When Mo$_3$WTe$_8$ [#25] (-1% uniaxial strain along [001]) is calculated with rev-vdW-DF2, the longest distance from Mo to its first shell of neighbours is 2.732 Å and the mean transverse strain is 0.202 %. When L10 AlTi (+1.2% biaxial strain in the (100) plane) is calculated with MACE-MPA-0 (machine-learned potential) (remark: without LO-TO splitting), the highest zone-center phonon is 257 cm-1. We ran GFN1-xTB (tight binding) on Pb4SeTe3 [R-3m] (-2.4% biaxial strain in the (0001) plane) and found that its volume is 28.6 Å³/atom. We ran WC on Ni$_6$BSi$_2$ [#189] and found that its density of states within about 0.2 eV of the Fermi level is 0.442 states/eV per atom. Experimentally, TiPbO3 (P4mm) has a volume of 12.68 Å³/atom (298 K, diffraction). We ran PBE+U on cubic perovskite TiPbO$_3$ and found that its volume is 12.6 Å³/atom. We ran MACE-MPA-0 (machine-learned potential) on AlHf [#74] and found that its volume is 18.9 Å³/atom. We ran rVV10 on GeBiSbTe4 [R3m] and found that its formation energy is -0.15 eV/atom. We ran MACE-MPA-0 (machine-learned potential) on InPt$_5$Si [#123] and found that its volume is 16.2 Å³/atom. In the lab, unstrained MoN (hexagonal) shows a density of 9.18 g/cm³ (theoretical density). In the lab, unstrained MoN (hexagonal, P63mc) shows a = 5.725, c = 5.608 Å (superstructure cell with doubled axes). When δ-MoN [P63mc] (-1% uniaxial strain along [0001]) is calculated with DFT (PBE), the lattice constant a is 5.757 Å, the lattice constant c is 5.609 Å, the density is 9.074 g/cm³, the mean distance to the nearest neighbour is 2.143 Å, the shortest distance from Mo to its first shell of neighbours is 2.131 Å and the longest distance from Mo to its first shell of neighbours is 2.216 Å. When SiGe [#156] (+3.6% uniaxial strain along [11-20]) is calculated with Tersoff (force field), the volume is 21.7 Å³/atom. When GeBiSbS$_4$ [#119] is calculated with DFT-LDA, the lowest optical phonon at the zone centre (negative if imaginary) is -178.2 cm⁻¹. We ran HSE06@PBE on CO$_2$ [#136] (at 9 GPa) and found that its calculated smallest direct gap is 3.120 eV. We ran PBE+U on VLi$_2$K$_3$F$_9$ [#38] and found that its lattice constant a is 14.45 Å, its lattice constant b is 5.720 Å and its lattice constant c is 5.471 Å. Experiment gives Sn (Fd-3m) a bulk modulus of 42.6 GPa (α (diamond cubic)). When α-Sn [Fd-3m] is calculated with GFN1-xTB (tight binding), the bulk modulus is 59 GPa. We ran DFT (PBE) on Pd2Te2SeS [Pm] and found that its density of states within about 0.2 eV of the Fermi level is 0.421 states/eV per atom. When Bi$_2$TeI [#166] (-3.6% biaxial strain in the (0001) plane, other dimensions held) is calculated with PBE+D3, the energy relative to the unstrained cell is 22.55 meV/atom and the mean in-plane stress, positive in tension is -2.817 GPa. We ran Stillinger-Weber (force field) on Zn3S2Se [P3m1] (P3m1 order with 17% unlike pairs) and found that its volume is 20.8 Å³/atom. We ran PET-MAD-S 1.6 (machine-learned potential) on Mo$_2$W$_2$TaC$_5$ [#187] (P-6m2 order with 7% unlike pairs) and found that its energy relative to the P3m1 order with 20% unlike pairs is -1.614 meV/atom. When AlGaP$_2$ [#160] (-1.5% biaxial strain in the (0001) plane) is calculated with GFN1-xTB (tight binding), the energy relative to the unstrained cell is 3.660 meV/atom and the mean in-plane stress, positive in tension is -1.769 GPa. We ran DFT (PBEsol) on W2GeSi3 [Cm] and found that its volume is 13.8 Å³/atom. We ran DFT (PBEsol) on Ga$_4$NiPdLa$_2$ [#38] (-1% uniaxial strain along [010]) and found that its longest distance from La to its first shell of neighbours is 3.422 Å and its mean transverse strain is 0.270 %. When GaTi$_2$B [#194] is calculated with DFT (PBE), the volume is 14.9 Å³/atom. When Ga$_3$AlP$_2$Bi$_2$ [#38] is calculated with DFT (PBE), the volume is 26.5 Å³/atom. We ran PET-OMAD-S (machine-learned potential) on NbTaLi$_2$O$_6$ [#148] and found that its lowest optical phonon at the zone centre (negative if imaginary) is -96.71 cm⁻¹.